First-principles data

We ran DFT (r2SCAN) on ordered Mg₀.₂₅Cd₀.₇₅Te in Pmm2, no. 25 (+1.2% shear strain between [001] and [010]) and found that its energy relative to the unstrained cell is 0.306 meV/atom and its shear stress is 0.234 GPa. We ran DFT (LDA) on strontium monosilicide (SrSi) in R-3m, no. 166 and found that its density of states within about 0.2 eV of the Fermi level is 0.626 states/eV per atom and its mean Fermi velocity is 4.785 10⁵ m/s. We ran DFT (r2SCAN) on ScAuAg2 in P4mm and found that its density of states within about 0.2 eV of the Fermi level is 0.416 states/eV per atom, its mean Fermi velocity is 5.920 10⁵ m/s, its Drude plasma energy (mean over directions) is 5.093 eV, its Drude plasma energy (in the basal plane) is 4.611 eV, its Drude plasma energy (along c) is 5.940 eV and its resistivity times mean free path, ρλ (mean over directions) is 13.03 10⁻¹⁶ Ω m². We ran N12 on MgCd₃Hg₂S₆ in P3m1, no. 156 (remark: doubtful) and found that its mean electronic relative permittivity is 6.605 and its long-wavelength refractive index (mean over directions) is 2.570. We ran DFT (r2SCAN) on CsH₂N in P1, no. 1 (remark: without LO-TO splitting) and found that its top optical phonon is 3430 cm⁻¹. When P₂S in P2₁/m, no. 11 is calculated with PET-MAD-S 1.6+D3(BJ) (machine-learned potential), the highest zone-centre vibration of the computed cell is 469.9 cm⁻¹. We ran DFT (r2SCAN) on YRhPdIn in F-43m, no. 216 and found that its volume is 18.6 Å³ per atom. When silicon (Si) in Ia-3, no. 206 (-1.6% biaxial strain in the (001) plane) is calculated with SCAN, the energy relative to the unstrained cell is 6.806 meV/atom and the mean in-plane stress, positive in tension is -3.756 GPa. We ran PET-OMat-S (machine-learned potential) on Ni5PdCu2 in I4/mmm and found that its bulk modulus is 181 GPa. We ran AM05 on ordered In₀.₇₅Ga₀.₂₅P₀.₅Sb₀.₅ in R3m, no. 160 (+2.4% biaxial strain in the (0001) plane) and found that its density of states within about 0.2 eV of the Fermi level is 0.042 states/eV per atom. We ran DFT (PBEsol) on ordered Pb₂CdSe₂.₅Te₀.₅ in P-3m1, no. 164 (-0.75% biaxial strain in the (0001) plane) (remark: without LO-TO splitting) and found that its top optical phonon is 154 cm⁻¹. Experiment gives Au3Cu (Pm-3m) a volume of 15.76 Å³/atom (diffraction). We ran DFT (r2SCAN) on Au₃Cu in I4/mmm, no. 139 and found that its volume is 16.2 Å³ per atom. When Pt₈AgAu in P2/m, no. 10 is calculated with EAM (force field), the shear modulus (Hill average) is 50.44 GPa, the Young's modulus (Hill average) is 140.8 GPa, the highest zone-centre vibration of the computed cell is 192.4 cm⁻¹, the energy of mixing from Pt4Ag and Pt4Au in the R-3m structure is -4.058 meV/atom, the Poisson's ratio (Hill average) is 0.395 and the longitudinal speed of sound in a polycrystal is 3.799 km/s. We ran DFT (LDA) on ScTi in P-6m2 (3 + 3 superlattice) (remark: doubtful) and found that its volume is 19.0 Å³ per atom. When Mn6N in P-31m (+1.6% biaxial strain in the (0001) plane, other dimensions held) is calculated with hybrid DFT (HSE06), the calculated band gap is 0.00 eV. We ran DFT (PBEsol) on ordered Mg₀.₂Hg₀.₆Zn₀.₂Te in R3m, no. 160 (-1.2% uniaxial strain along [11-20]) and found that its energy relative to the unstrained cell is 0.585 meV/atom and its uniaxial stress, positive in tension is -0.482 GPa. When TiTa₃C₂P₂ in P3m1, no. 156 is calculated with hybrid DFT (HSE06), the volume is 13.1 Å³ per atom. We ran DFT (PBEsol) on Hf3ZrGe4Sb4 in I4mm (at 2 GPa) and found that its volume is 19.9 Å³ per atom. When ordered Sn₀.₅Ge₀.₂₅Si₀.₂₅ in P-4m2, no. 115 is calculated with PET-OMAD-S (machine-learned potential), the volume is 27.7 Å³ per atom. When In4As3Sb in R3m (-1.5% biaxial strain in the (0001) plane) is calculated with r2SCAN+SOC, the volume is 29.5 Å³ per atom. When CsTlHfF₆ in P312, no. 149 is calculated with DFT (PBEsol), the mean electronic relative permittivity is 2.195, the long-wavelength refractive index (mean over directions) is 1.481 and the birefringence (extraordinary less ordinary index) is -0.088. We ran mBEEF on Ni₂SnO₄ in Fd-3m, no. 227 (on the lattice of Ni2GeO4) and found that its largest spin moment on one atom is 1.636 μB. We ran optB88-vdW on MnGaGe in P4/nmm, no. 129 and found that its volume is 15.2 Å³ per atom. We ran RS-DDH on SnSiO4 in Cmmm (+1% uniaxial strain along [001]) and found that its calculated smallest direct gap is 4.742 eV.